[MACE-MPA-0 (machine-learned potential)] NbVN in P4/nmm: volume = 11.8 Å^3/atom
[PET-OMat-S (machine-learned potential)] V4Mo3Rh in P4/mmm: volume = 14.3 Å^3/atom
[r2SCAN meta-GGA] Cd2CsLi2RbTe4 in C222, orthorhombic: volume = 33.6 Å^3/atom
[HSE06 hybrid DFT] Ta2V3W in R-3m, +1% biaxial strain in the (11-20) plane: volume = 15.5 Å^3/atom
[MS1] GeP2Pb in I-42d, tetragonal: volume = 24.0 Å^3/atom
[DFT (PBEsol)] LiLuNiSn in F-43m: volume = 16.2 Å^3/atom
[r2SCAN meta-GGA] GePtSiY in Amm2, orthorhombic: volume = 18.8 Å^3/atom
[r2SCAN meta-GGA] Cd5HgS3TeSe2 in Cm, -2.4% biaxial strain in the (001) plane: volume = 27.7 Å^3/atom
[PET-MAD-S 1.6 (machine-learned potential)] BiS3Sc2Y2 in Cmmm, orthorhombic: volume = 21.8 Å^3/atom
[DFT (PBEsol)] AsLi3SSe3 in Cm, monoclinic: volume = 22.4 Å^3/atom
[PET-MAD-S 1.6 (machine-learned potential)] AuLaSb in P63/mmc, hexagonal: volume = 27.0 Å^3/atom; vs expt.: volume 26.13 Å³/atom (295 K, diffraction)
[r2SCAN meta-GGA] As7BGa6 in R3m, rhombohedral: volume = 21.5 Å^3/atom
[DFT (PBEsol)] Y5InN6 in P2/m: volume = 14.0 Å^3/atom
[MACE-MPA-0+D3(BJ) (machine-learned potential)] C13H9NSe in P212121, at 4 GPa: volume = 9.2 Å^3/atom; vs expt.: C13H9NSe (P212121) at ambient pressure: volume 10.91 Å³/atom (163 K, diffraction)
[GFN1-xTB (tight binding)] MoRu6 in C2/m, monoclinic, ε_biax = -0.8% in the (001) plane: volume = 14.7 Å^3/atom
[SevenNet-0 (machine-learned potential)] CrHf5 in Cmmm, orthorhombic (remark: doubtful: it relaxed to a cell whose proportions differ from the given one's by over 8%): volume = 20.5 Å^3/atom
[r2SCAN meta-GGA] CrH6Li3 in C2/m, monoclinic: volume = 8.4 Å^3/atom
[r2SCAN meta-GGA] Cd3MgS3Se in Pmmm, orthorhombic, ε_biax = -0.75% in the (100) plane: volume = 20.2 Å^3/atom
[DFT-LDA] BMg3N3 in P4/mmm, tetragonal, ε_biax = +0.75% in the (100) plane: volume = 10.5 Å^3/atom; vs expt.: unstrained BMg3N3 (P63/mmc): volume 12.46 Å³/atom (diffraction)
[DFT (PBEsol)] CoNi2Sn in F-43m, cubic: volume = 12.5 Å^3/atom
[SOGGA] Cd2Se3Sn2Te in C2/m, monoclinic, at 1 gigapascals: volume = 24.6 Å^3/atom
[r²SCAN+SOC] AlPt7 in Fm-3m, cubic, under uniaxial strain of +1% in the [111] direction: volume = 15.1 Å^3/atom
[r2SCAN meta-GGA] AlPt2Ti in P4/mmm, tetragonal, ε_biax = -1% in the (001) plane: volume = 14.7 Å^3/atom
[PET-MAD-S 1.6 (machine-learned potential)] ZrNbW4Cr2N4 in I4mm: volume = 11.8 Å^3/atom